Simulation summary

compound, symmetry, case, experiment, theory, remark, result
ilmenite-type NaNbO3, -, -, "a = 5.335, c = 15.611 Å (diffraction); NaNbO3 (natroniobite): density = 4.4 g/cm³ (natural mineral, specific gravity)", PBE, -, length of lattice vector a 5.382 Å; length of lattice vector c 15.86 Å; D_calc 4.103 g/cm3; average distance from each atom to its closest neighbor 1.997 Å; mean interatomic distance between niobium and its 3 nearest neighbouring atoms 1.899 Å
Al2InGa3As6, "Cm, no. 8", -, -, HSE06, doubtful: it includes the strain energy of another functional's geometry, mixing enthalpy with respect to Cm InGaAs2 and Cm AlGaAs2 2.834 meV atom⁻¹
InAlO3, "R3m, no. 160", "(11-20) slab, film thickness 8.1 Å", -, r²SCAN, -, IP 6.69 eV
CuAlAsI, R3m, -, -, PBE+D4, -, "near-Fermi-level density of states (DOS, window half-width ≈ 0.2 eV) 0.357 states/eV per atom; average band velocity magnitude at EF 7.250 10⁵ m/s"